Calculations on GaPSe<sub>4</sub> (space group P-42c) with HSE06+D3 yield an a of 6.091 Å and a lattice constant c of 9.231 Å. With r2SCAN, we obtain for Bi<sub>2</sub>InS<sub>4</sub>Cl (space group C2/m) an a of 12.54 Å, a cell parameter along the b axis of 3.916 Å, a lattice constant c of 8.851 Å, a mass per unit volume of 5.969 g cm⁻³, an average nearest-neighbor distance ⟨d<sub>NN</sub>⟩ of 2.699 Å and a conventional-cell β of 116.9 °. Calculations on CuHgSI (space group Pna2<sub>1</sub>) with HSE06 yield an a of 7.230 Å, a cell parameter along the b axis of 8.487 Å, a lattice constant c of 7.051 Å, a mass per unit volume of 6.495 g cm⁻³, an average nearest-neighbor distance ⟨d<sub>NN</sub>⟩ of 2.420 Å and a minimum atomic pair distance r<sub>min</sub> of 2.311 Å. In the lab, CuHgSI (Pna21) shows a = 7.175, b = 8.336, c = 6.986 Å (diffraction, on the paper's own axes). In the lab, CuHgSI (orthorhombic, low-temperature) shows a density of 6.71 g/cm³. With r2SCAN, we obtain for an As substitutional on Te in Ag<sub>2</sub>ZnGeTe<sub>4</sub> (space group I-4) (1 out of 16) an a of 6.309 Å, a lattice constant c of 12.07 Å, an average bond length at the dopant site (4 nearest neighbors) of 2.482 Å and a change in cell volume per atom of -1.698 %. Calculations on a Nb substitutional on Sn in chalcopyrite zinc tin antimonide (1 out of 8) with r2SCAN (remark: doubtful: the k-mesh, or the interpolation on it, may be too coarse) yield an a of 6.339 Å and a lattice constant c of 12.52 Å. Calculations on Y<sub>2</sub>IrNiZn (space group Imm2) with r2SCAN yield an a of 4.166 Å, a cell parameter along the b axis of 8.253 Å, a lattice constant c of 5.583 Å, a mass per unit volume of 8.549 g cm⁻³, an average nearest-neighbor distance ⟨d<sub>NN</sub>⟩ of 2.654 Å and a mean bond length at the Ni site for 10-fold coordination of 2.828 Å. Calculations on Al<sub>2</sub>B<sub>3</sub>N<sub>5</sub> (space group I-4m2) with HSE06 yield an a of 2.733 Å and a lattice constant c of 20.05 Å. Calculations on Cd substituting for Al in cubic Laves phase LaAl2 (space group Fd-3m) (1 in 32) with r2SCAN yield an a of 8.144 Å, an average bond length at the dopant site (6 nearest neighbors) of 2.907 Å and a change in cell volume per atom of 0.439 %. With r2SCAN, we obtain for Ba<sub>5</sub>AuAg<sub>4</sub> (space group P4/mmm) an a of 4.072 Å, a lattice constant c of 20.24 Å, a mass per unit volume of 6.509 g cm⁻³, an average nearest-neighbor distance ⟨d<sub>NN</sub>⟩ of 3.506 Å and a minimum atomic pair distance r<sub>min</sub> of 3.465 Å. With r2SCAN, we obtain for LiInSe2 (space group R-3m) an a of 3.926 Å, a lattice constant c of 19.50 Å, a mass per unit volume of 5.355 g cm⁻³, an average nearest-neighbor distance ⟨d<sub>NN</sub>⟩ of 2.776 Å and a minimum atomic pair distance r<sub>min</sub> of 2.764 Å. As measured, LiInSe2 (orthorhombic, Pna21) has a density of 4.47 g/cm³. With PBEsol, we obtain for SrRuAlO6 (space group P312) an a of 5.012 Å, a lattice constant c of 5.335 Å, a mass per unit volume of 4.460 g cm⁻³, an average nearest-neighbor distance ⟨d<sub>NN</sub>⟩ of 1.948 Å and a minimum atomic pair distance r<sub>min</sub> of 1.877 Å. Calculations on Pd substituting for Sn in kesterite Cu2ZnSnSe4 (space group I-4) (1 in 4) with r2SCAN yield an a of 5.700 Å, a lattice constant c of 11.18 Å, an average bond length at the dopant site (4 nearest neighbors) of 2.464 Å and a change in cell volume per atom of -1.859 %. Calculations on a Cd substitutional on Sb in CaFe<sub>4</sub>Sb<sub>12</sub> (space group Im-3) (1 out of 24) with r2SCAN (remark: doubtful) yield an a of 9.204 Å, an average bond length at the dopant site (2 nearest neighbors) of 2.706 Å and a change in cell volume per atom of 1.439 %. Calculations on a Cu substitutional on Mg (10-fold site) in Mg<sub>5</sub>YPt (space group Cmcm) (1 out of 30) with r2SCAN yield an a of 4.272 Å, a cell parameter along the b axis of 10.05 Å, a lattice constant c of 14.15 Å, an average bond length at the dopant site (10 nearest neighbors) of 3.029 Å and a change in cell volume per atom of -1.487 %. With r2SCAN, we obtain for Ti substituting for La in Ba2LaRuO6 (space group R-3) (1 in 4) (remark: not the ground state) an a of 6.002 Å, a lattice constant c of 14.62 Å, an average bond length at the dopant site (6 nearest neighbors) of 2.101 Å and a change in cell volume per atom of -3.117 %. Calculations on a Te substitutional on Br (4-fold site) in CsLi<sub>2</sub>Br<sub>3</sub> (space group P-4m2) (1 out of 24) with HSE06 yield an a of 4.289 Å, a lattice constant c of 10.02 Å, an average bond length at the dopant site (4 nearest neighbors) of 2.770 Å and a change in cell volume per atom of 1.221 %.